Simulation summary

According to HSE06, ordered VGe$_{0.5}$Si$_{1.5}$ (Amm2) has a computed electronic band gap of 0.00 eV.
According to PBEsol, AlLaZnIn$_2$ (I4mm) has a computed electronic band gap of 0.00 eV.
At the HSEsol level, Ta$_4$Cu$_3$AgAl$_4$ (P2/m) shows a computed electronic band gap of 0.00 eV.
At the LDA level, K$_2$SrSnTe$_4$ (I$\bar{4}$2m) (-0.75% axial strain in the [100] direction) shows a computed electronic band gap of 0.71 eV.
According to HSE06, Au$_2$Ca$_2$BiSb (P$\bar{4}$m2) has a computed electronic band gap of 0.00 eV.
According to HSE06, SrAl$_2$Po$_4$ (I422) has a computed electronic band gap of 1.47 eV.
At the HSE06+D3(BJ) level, BiSb$_3$STe$_5$ (Pm) (uniaxial ε_[001] = +2.4%, ε$_⊥$ = 0) shows a computed electronic band gap of 0.66 eV.
According to HSE06, wurtzstannite Cu$_2$ZnSnSe$_4$ has a computed electronic band gap of 0.72 eV. Experiment gives Cu2ZnSnSe4 (tetragonal (kesterite or stannite), I-4) a band gap of 0.95 eV (300 K, spectroscopic ellipsometry).
At the r2SCAN+D3(BJ)-ATM level, Ba$_4$Y$_3$LuO$_{10}$ (Cm) shows a computed electronic band gap of 3.15 eV.
At the BLYP level, rhombohedral double perovskite Ba$_2$BiTaO$_6$ (remark: doubtful: the cells may differ in a second way, such as a distortion that only some of them made, so their differences needn't come from the stated change) shows a computed electronic band gap of 2.63 eV. In the lab, Ba2BiTaO6 (R-3) shows a band gap of 3.2 eV (film, 40 nm, optical absorption).
According to HSE06, LaNiO2 (P4/mmm) (-3% biaxial strain in the (100) plane, other dimensions held) has a computed electronic band gap of 0.00 eV.
According to PBEsol, CoSi$_2$ (I4/mcm) has a computed electronic band gap of 0.00 eV.
According to M06-SX, GaBP2 (P3m1) (-1% uniaxial strain along [1-100]) has a computed electronic band gap of 0.90 eV.
According to HSEsol, IrPdCuAl (F$\bar{4}$3m) has a computed electronic band gap of 0.00 eV.
According to HISS, rock-salt TiC (Fm-3m) (+2% uniaxial strain along [111]) has a computed electronic band gap of 0.00 eV.
According to HSE06, MgZnO2 (P-6m2) (at 2 GPa) has a computed electronic band gap of 2.85 eV. As measured, Mg0.5Zn0.5O (alloy) has a band gap of 4.5 eV (film, metastable solid solution).
According to M06-2X, Sr$_2$MgS$_3$ (P$\bar{3}$m1) has a computed electronic band gap of 5.57 eV.
At the HSE06 level, ordered Cd$_{0.75}$Zn$_{0.25}$Se$_{0.75}$Te$_{0.25}$ (Pm) (-2.4% biaxial strain in (010), no Poisson relaxation) shows a computed electronic band gap of 1.76 eV.
At the r2SCAN level, FeNbO$_4$ (F222) shows a computed electronic band gap of 1.49 eV. In experiments on FeNbO4 (alloy, Pbcn), the band gap is 2.08 eV (photoelectrochemical spectral response).
According to MS1, In2Ga3AlP6 (P3m1) has a computed electronic band gap of 1.28 eV.
At the WC level, LuAg$_2$In (Fm$\bar{3}$m) shows a computed electronic band gap of 0.00 eV.
At the TASK level, CaF$_2$ (Fm$\bar{3}$m) (+1% axial strain in the [110] direction) shows a computed electronic band gap of 10.48 eV. In experiments on unstrained CaF2 (Fm-3m), the band gap is 11.8 eV (indirect).
According to TASK, α-V$_2$O$_5$ (Pmmn) has a computed electronic band gap of 2.55 eV. In experiments on V2O5 (Pmmn), the optical gap is 2.31 eV (powder, diffuse reflectance).
At the DSH level, ordered ZrTa$_{2.5}$Nb$_{0.5}$O$_6$ (P1) shows a computed electronic band gap of 2.33 eV.